Calculated properties

- In2GaAl2N5 in R3m: PET-OMat-S (machine-learned potential) bulk modulus B 150 GPa
- monoclinic In₂Ge₂O₇, uniaxial [001] strain of +1%: PBE+D3(BJ) strain energy per atom 0.484 meV atom⁻¹, σ_uniaxial (tensile > 0) 1.294 GPa
- FePb₂TaO₆ in Fm-3m, #225, -2% isotropic strain within the (111) plane: DFT (PBEsol) (remark: doubtful) largest local spin magnetic moment μ_spin 3.903 μ_B, strain energy per atom -43.05 meV atom⁻¹; vs lab value: unstrained FePb2TaO6 (alloy, R3m): ordered moment = 3.08 μB (for Fe, 10 K, neutron powder diffraction)
- Hf2CoNiSi2 in R3m: PET-OMat-S (machine-learned potential) formation energy per atom -0.71 eV/atom
- ZrCd₃ in I4/mmm, #139: PET-OMAD-S (machine-learned potential) (remark: without LO-TO splitting) highest-frequency Γ mode without LO–TO splitting 171 cm^-1
- Y₂SSe₂ in P-6m2, #187: DFT (PBEsol) bulk modulus B 60 GPa
- AgMnHf₂F₁₁ in C2/m, #12: PBE+U largest local spin magnetic moment μ_spin 4.700 μ_B
- MnFe₃B₄ in Pm, #6: DFT (PBE) N(E) within ~0.2 eV of E_F 0.615 states/eV per atom, spin polarisation near the Fermi level -65.58 %, largest local spin magnetic moment μ_spin 1.731 μ_B
- GeSc2Se2Te2, sheet: DFT (PBE) (remark: doubtful) ionization potential 5.78 eV
- GaAl₃P₂Sb₂ in P-4m2, #115: DFT (PBE) aggregate shear-wave velocity V_S 3.092 km s⁻¹, Debye temperature from elastic wave velocities 349.4 K
- Si₄Ge₂As₃P₃, 2D slab: DFT (PBE) (remark: doubtful) electron affinity χ 3.82 eV
- Ba₂YCu₃O₈ in P4/mmm, #123, +2% isotropic strain within the (001) plane: PET-OMat-S (machine-learned potential) volume 13.1 Å³ per atom
- Zr₄S₃Se₃Te₂ in Pm, #6, same cell size and shape as Mo₄S₃Se₃Te₂: SCAN N(E) within ~0.4 eV of E_F 0.643 states/eV per atom
- In₃GaSe₃S in P3m1, #156, 1 GPa: r2SCAN+D3(BJ) (remark: without LO-TO splitting) highest-frequency Γ mode without LO–TO splitting 285 cm^-1
- Hf2Sn2SSe7, sheet: PBE+SOC work function Φ 5.77 eV
- WZrS₂Te₂ in Pm, #6, uniaxial [010] strain of +1.6%: PBE+D3(BJ) N(E) within ~0.4 eV of E_F 0.331 states/eV per atom, strain energy per atom 1.781 meV atom⁻¹, σ_uniaxial (tensile > 0) 1.558 GPa
- ZnAl in Pm-3m, #221: DFT (PBE) N(E) within ~0.2 eV of E_F 0.375 states/eV per atom, average electron speed at the Fermi level 16.93 10⁵ m/s, relative energy vs. the Cm polymorph 102.3 meV atom⁻¹
- CdCl2-type NiCl2 in R-3m, -3% biaxial strain in the (0001) plane: PBE+D3(BJ) m_h* (harmonic average over directions) 1.153 m_e, largest local spin magnetic moment μ_spin 1.431 μ_B, strain energy per atom 14.66 meV atom⁻¹, ⟨σ_∥⟩ (tension positive) -3.948 GPa; vs lab value: unstrained NiCl2 (CdCl2 type, R-3m): ordered moment = 2.11 μB (for Ni)
- HfZr2TiSi4 in Pmm2, at 12 GPa: DFT (PBEsol) volume 15.3 Å³ per atom
- KZn2Ga2 in P4/nmm: SevenNet-l3i5 (machine-learned potential) (remark: without LO-TO splitting) highest-frequency Γ mode without LO–TO splitting 137 cm^-1
- Ge₂BiGaTe₅ in P3m1, #156, 20% unlike-species pairs, P3m1 ordering: rev-vdW-DF2 a-axis lattice constant 4.223 Å, unit-cell edge length c 16.90 Å, theoretical density 6.756 g/cc, mean distance to the closest neighbouring atom 2.937 Å
- Cu₂CdGeO₄ in I4mm, #107: DFT (PBEsol) volume 11.9 Å³ per atom
- PtCo₂Pd₅ in Pm, #6: EAM (force field) modulus of rigidity (Hill average) 63.44 GPa, modulus of elasticity (Hill average) 172.7 GPa
- InGaSSe, 2D slab, in-plane ε_xx = ε_yy = -1.5%: r2SCAN+D4 strain energy per atom 4.240 meV atom⁻¹, average in-plane stress (tensile positive) -1.453 N/m